Calculated properties

orthorhombic Ag2SO4 [Fddd, no. 70] | r2SCAN+rVV10 | average volume per atom 13.4 A^3/atom; vs experiment: volume = 13.40 Å³/atom (diffraction)
Ti5In4Al [P4/mmm, no. 123] | DFT-r2SCAN (remark: the magnetic order is undecided) | net magnetization 0.00 μ_B/atom
Mn3FeGe2 [Amm2], (211) surface | r2SCAN+rVV10 | surface energy σ 1.46 J m⁻²
Sr6Mg23 [Fm-3m, no. 225], (100) facet | DFT-r2SCAN | surface energy σ 0.66 J m⁻²
Ca3Ni4Si4 [Immm, no. 71] | Meep, on r2SCAN | image contrast of the mask's dense lines 97.0 % | mask-induced best-focus difference between two pitches 6.7 nm
Ba2Sb [I4/mmm, no. 139] | Eliashberg theory (on r2SCAN's linear response, with PBEsol's spin-orbit correction) | linear specific heat coefficient γ_el (r2SCAN, incl. any SOC correction) 4.18 mJ/(mol K²) | anisotropic Eliashberg T_c (r2SCAN, with any spin-orbit correction) 0.2 K | electron-phonon interaction constant λ 0.37 | isotropic Eliashberg T_c (r2SCAN, SOC-corrected where applicable) 0.0 K | r2SCAN λ⟨ω²⟩ with spin-orbit correction where applied 18 meV² | r2SCAN logarithmically averaged phonon energy ħω_log, with the spin-orbit coupling correction if any 6.2 meV
Ca2Ta2O7 [C2/m, no. 12] | G0W0 with spin-orbit coupling | computed electronic band gap 7.07 eV
Y2Nb2C3 [C2/m] | DFT-r2SCAN | modulus of rigidity 109 GPa | Young modulus 264 GPa
HoFeCo [Imma] | r2SCAN, with independent particles | film k at 365 nm 2.93 | film refractive index at 365 nm 2.35
Ga2TeS2 [I4_1md, no. 109] | Boltzmann equation in r2SCAN | fraction of the phonon thermal conductivity carried by interband tunneling at 300 K (r2SCAN BTE) 2.00 % | anisotropy factor κ_lat(max)/κ_lat(min) at T = 300 K from the BTE with the r2SCAN meta-GGA 1.02 | lowest principal lattice thermal conductivity at 300 K from the phonon Boltzmann equation with r2SCAN force constants 4.28 W m⁻¹ K⁻¹ | mean relative phonon linewidth at 300 K (BTE, r2SCAN) 1.10 % | average lattice thermal conductivity at 300 K from the Boltzmann transport equation with r2SCAN 4.30 W m⁻¹ K⁻¹
Ce2ZnAs4 [Cmm2] | r2SCAN+rVV10 | crystallographic density D_x 6.79 g/cm³ | E_compound − E_competing phases 4 meV per atom | atomization energy per atom 4.30 eV per atom | DOS at E_F 0.71 per eV per atom
TaTc [Pm-3m, no. 221] | the bands' velocities (r2SCAN, with PBEsol's spin-orbit correction) | plasma energy ħω_p calculated with r2SCAN, including any SOC shift 5.24 eV